DFT results

- Zn<sub>2</sub>CdMg<sub>2</sub>O<sub>5</sub> [R3m, no. 160]: HSE06@PBE computed widest band gap in the vicinity of the Fermi level 2.301 eV, computed electronic gap between occupied and empty levels 2.301 eV
- Mo<sub>2</sub>W<sub>2</sub>S<sub>7</sub>Se [Pm, no. 6], neutral W antisite on the Mo site (W<sub>Mo</sub>) (next to 6 S), 24-site supercell: DFT (LDA) computed widest band gap in the vicinity of the Fermi level 0.747 eV, computed electronic gap between occupied and empty levels 0.747 eV
- cubic perovskite HgCsF<sub>3</sub>: DFT-PBE computed widest band gap in the vicinity of the Fermi level 0.556 eV, computed electronic gap between occupied and empty levels 0.556 eV
- Al<sub>3</sub>Ga<sub>5</sub>N<sub>8</sub> [P3m1, no. 156], Hg replacing Ga (Hg<sub>Ga</sub>) (site 2 of 5), substituted fraction x = 1/15: B3LYP (remark: doubtful: the moment doesn't fit the electron count, so bands are partly filled on this k-mesh) computed widest band gap in the vicinity of the Fermi level 2.254 eV, computed electronic gap between occupied and empty levels 0.000 eV, net μ<sub>spin</sub> per cell 0.556 Bohr magnetons, largest on-site spin moment 0.141 Bohr magnetons
- ZrCrO<sub>3</sub> [Pnma, no. 62], N replacing O (N<sub>O</sub>) (2-fold site), 8.33% N doping: hybrid DFT (HSE06) (remark: not the ground state) computed widest band gap in the vicinity of the Fermi level 1.115 eV, computed electronic gap between occupied and empty levels 0.518 eV, net μ<sub>spin</sub> per cell 15 Bohr magnetons, largest on-site spin moment 3.684 Bohr magnetons
- alpha-Si3N4 [P31c], neutral Si interstitial, 28-atom cell: DFT (r2SCAN) computed widest band gap in the vicinity of the Fermi level 2.010 eV, computed electronic gap between occupied and empty levels 1.139 eV [experimental value: undoped Si3N4 (P31c): optical gap 5.6 eV (powder, diffuse reflectance edge)]
- InSc<sub>2</sub>N<sub>3</sub> [P-3m1, no. 164], +3% biaxial strain in the (0001) plane ({111} of the parent cubic lattice): DFT-PBE computed widest band gap in the vicinity of the Fermi level 1.086 eV, computed electronic gap between occupied and empty levels 1.086 eV
- CdSb [Pbca, no. 61]: mBJ computed widest band gap in the vicinity of the Fermi level 0.504 eV, computed electronic gap between occupied and empty levels 0.504 eV [experimental value: band gap 0.48 eV (orthorhombic)]
- ZnGaAlO<sub>4</sub> [Imma, no. 74], Au replacing Zn (Au<sub>Zn</sub>), substituted fraction x = 1/4: r2SCAN+rVV10 computed widest band gap in the vicinity of the Fermi level 1.608 eV, computed electronic gap between occupied and empty levels 0.000 eV
- MoWTe<sub>4</sub> [P-6m2, no. 187], neutral Te vacancy (V<sub>Te</sub>) (next to 3 Mo), 24-site supercell: HSE06@PBE computed widest band gap in the vicinity of the Fermi level 0.627 eV, computed electronic gap between occupied and empty levels 0.627 eV
- InGa3Te4 [P3m1]: HSE06@PBE computed widest band gap in the vicinity of the Fermi level 0.660 eV, computed electronic gap between occupied and empty levels 0.660 eV
- Ta<sub>2</sub>O<sub>5</sub> [Pbam, no. 55]: hybrid DFT (HSE06) computed widest band gap in the vicinity of the Fermi level 4.439 eV, computed electronic gap between occupied and empty levels 4.439 eV [experimental value: Ta2O5 (phase not stated): band gap 4.0 eV]
- stishovite (SiO<sub>2</sub>) [P4<sub>2</sub>/mnm, no. 136], N replacing O (N<sub>O</sub>), substituted fraction x = 1/16: DFT-PBE computed widest band gap in the vicinity of the Fermi level 4.025 eV, computed electronic gap between occupied and empty levels 0.917 eV [experimental value: undoped SiO2 (P42/mnm): optical gap 8.75 eV (single crystal, 290 K, optical absorption threshold)]
- PbGeO3 [R-3c], neutral Pb-on-Ge antisite, 40-atom cell: DFT-PBE (remark: doubtful: the k-points may have missed a band edge, or a crossing of bands) computed widest band gap in the vicinity of the Fermi level 0.401 eV [experimental value: PbGeO3 (phase not stated): optical gap 3.94 eV (powder, nanostructure, flower-like microstructures of nanorods 100-300 nm wide, optical absorption edge)]
- GaIn<sub>2</sub>P<sub>3</sub> [P3m1, no. 156], neutral In vacancy (V<sub>In</sub>) (site 1 of 2), 24-site supercell: r2SCAN+D3(BJ)-ATM computed widest band gap in the vicinity of the Fermi level 0.875 eV, computed electronic gap between occupied and empty levels 0.000 eV
- Sb2Te3, neutral Te-on-Sb antisite in a sheet, 35-atom cell: revPBE computed widest band gap in the vicinity of the Fermi level 0.559 eV, computed electronic gap between occupied and empty levels 0.000 eV
- AlScN<sub>2</sub> [P-3m1, no. 164]: DFT-PBEsol computed widest band gap in the vicinity of the Fermi level 0.224 eV, computed electronic gap between occupied and empty levels 0.224 eV
- CdPbS<sub>2</sub> [R-3m, no. 166]: DFT-PBEsol computed widest band gap in the vicinity of the Fermi level 0.729 eV, computed electronic gap between occupied and empty levels 0.729 eV
- PtCdF<sub>6</sub> [R-3, no. 148]: HSE03 computed widest band gap in the vicinity of the Fermi level 3.911 eV, computed electronic gap between occupied and empty levels 3.911 eV
- InSc<sub>5</sub>N<sub>6</sub> [P2/m, no. 10], S replacing N (S<sub>N</sub>) (site 3 of 4), substituted fraction x = 1/12: DFT-PBEsol computed widest band gap in the vicinity of the Fermi level 0.403 eV, computed electronic gap between occupied and empty levels 0.000 eV
- MoWSe<sub>4</sub> [P-6m2, no. 187], neutral Mo vacancy (V<sub>Mo</sub>), 24-site supercell: HSEsol computed widest band gap in the vicinity of the Fermi level 0.509 eV, computed electronic gap between occupied and empty levels 0.190 eV [experimental value: Mo0.5W0.5Se2 (monolayer, P63/mmc): optical gap 1.65 eV (monolayer, 12 K, photoluminescence)]
- Ba<sub>2</sub>KAsBr<sub>2</sub> [Amm2, no. 38]: HSE06+D3(BJ)-ATM computed widest band gap in the vicinity of the Fermi level 1.686 eV, computed electronic gap between occupied and empty levels 1.686 eV
- monoclinic Y<sub>2</sub>O<sub>3</sub> [C2/m, no. 12], N replacing O (N<sub>O</sub>) (site 5 of 5), substituted fraction x = 1/18: DFT-PBE computed widest band gap in the vicinity of the Fermi level 2.998 eV, computed electronic gap between occupied and empty levels 0.285 eV [experimental value: undoped Y2O3 (Ia-3): band gap 5.6 eV (approximate)]
- AlZnScO<sub>4</sub> [R3m, no. 160], In replacing Sc (In<sub>Sc</sub>), substituted fraction x = 1/4: PBE0 computed widest band gap in the vicinity of the Fermi level 5.434 eV, computed electronic gap between occupied and empty levels 5.434 eV